Computed values

Al3PAs2 (Pmm2, orthorhombic) | GFN1-xTB (tight binding) | lowest optical phonon at the zone centre (negative if imaginary): 55.14 cm⁻¹
NiSnF6 (R-3, rhombohedral), at 10 GPa | PBEsol+SOC | calculated band gap: 1.51 eV
FeB-type TiSi (Pnma), +1% biaxial strain in the (001) plane | r²SCAN | volume: 15.0 Å³ per atom
wurtzite indium arsenide, -4.5% biaxial strain in the (0001) plane, other dimensions held | sX-LDA | calculated band gap: 0.40 eV [experiment: InAs (wurtzite, P63mc): band gap = 0.44 eV (nanostructure, 300 K, polarized photocurrent spectroscopy)]
KCaCO3F (P-6m2, hexagonal) | r2SCANh | calculated band gap: 5.79 eV
germanium-III | LDA | volume: 19.8 Å³ per atom [experiment: volume = 20.45 Å³/atom (diffraction)]
TaNi5 (F-43m, cubic), +2.4% uniaxial strain along [111] | optB88-vdW | density of states within about 0.2 eV of the Fermi level: 0.749 states/eV per atom
LiNbRhGa (F-43m, cubic) | r²SCAN | hole mass (harmonic mean over directions): 0.270 m_e
NbCoGa2 (P4/mmm, tetragonal), -1% uniaxial strain along [100] | SCAN+rVV10 | net moment: 0.18 μB per atom
NiAg2In (I4/mmm, tetragonal), on the lattice of AuAg2In | HISS | net moment: 0.24 μB per atom
NiSbAs (Pmn2_1, orthorhombic) | HSE06 | density of states within about 0.2 eV of the Fermi level: 0.330 states/eV per atom
CaBeF4 (I41/a), +3.6% shear strain between [110] and [001] | PBEsol | static permittivity: 7.7
NbAgCu4 (F-43m, cubic) | r2SCAN+SOC | volume: 13.3 Å³ per atom
Ag2ZnPbSe4 (I-42m, tetragonal), at 3 GPa | r²SCAN | lowest optical phonon at the zone centre (negative if imaginary): 22.32 cm⁻¹
VPd2Au (Fmmm, orthorhombic) | PBEsol | density of states within about 0.4 eV of the Fermi level: 0.796 states/eV per atom | shear modulus (Hill average): 83.61 GPa | Young's modulus (Hill average): 219.9 GPa | highest zone-centre vibration of the computed cell: 227.8 cm⁻¹ | largest spin moment on one atom: 1.452 μB | Poisson's ratio (Hill average): 0.315
HfGe2TiO8 (Cmmm, orthorhombic) | r²SCAN | energy of formation: -2.70 eV per atom
Sr2AgAuCo2Si4 (C222, orthorhombic) | PBEsol | lowest optical phonon at the zone centre (negative if imaginary): 76.63 cm⁻¹
MgAl2O4 spinel (Fd-3m), -2% biaxial strain in the (110) plane | PET-OMAD-S (machine-learned potential) | mean lattice thermal conductivity at 300 K: 35.30 W/(m K) | mean lattice thermal conductivity at 300 K with a single isotope of each element: 35.77 W/(m K) [experiment: unstrained MgAl2O4 (Fd-3m): thermal conductivity = 15 W/(m K) (ceramic)]
ZrAuIn (P6_3mc, hexagonal) | PBEsol | volume: 20.4 Å³ per atom
Au2CuIn (I4/mmm, tetragonal) | PBEsol | lowest optical phonon at the zone centre (negative if imaginary): 66.73 cm⁻¹
LaIn4AgS8 (R3m, rhombohedral) | PBEsol | bulk modulus: 65 GPa
magnesium thioaluminate (MgAl2S4) (P-42m, tetragonal) | PBEsol+D3(BJ) | energy of formation: -1.36 eV per atom
In2Ga2AlP5 (I-4m2, tetragonal), on the lattice of In2Ga2AlAs5 | HSE06 | calculated smallest direct gap: 1.460 eV
GaSCl (P2_1/m, monoclinic) | optPBE-vdW | lowest optical phonon at the zone centre (negative if imaginary): 66.80 cm⁻¹
ZrIn2Al (I-4m2, tetragonal) | r²SCAN | energy of formation: -0.33 eV per atom
Zn3Ru (P6_3/mmc, hexagonal) | MACE-MPA-0 (machine-learned potential) | elastic constant C44: 40.46 GPa | Poisson's ratio (Hill average): 0.342 | longitudinal speed of sound in a polycrystal: 4.734 km/s | transverse speed of sound in a polycrystal: 2.322 km/s | elastic Debye temperature: 323.5 K
MoW2N6 (C222, orthorhombic), at 1 GPa | HSE03+SOC | calculated band gap: 1.21 eV
LaPtBr (P-3m1) | HSE06+D3(BJ) | calculated band gap: 1.52 eV
MgHfAg4 (Cmmm, orthorhombic) | PBEsol | lowest optical phonon at the zone centre (negative if imaginary): 26.65 cm⁻¹
V3S2 (I4/mmm, tetragonal), at 1.5 GPa | r2SCAN+D3(BJ) | volume: 14.0 Å³ per atom
Sn4Cd2SeTe5 (P3m1, trigonal) | PBEsol | lowest optical phonon at the zone centre (negative if imaginary): 21.26 cm⁻¹
iron (Fe) (Fm-3m, cubic), at 7.5 GPa | MEAM (force field) | volume: 11.3 Å³ per atom [experiment: Fe (Fm-3m) at ambient pressure: volume = 11.58 Å³/atom (diffraction)]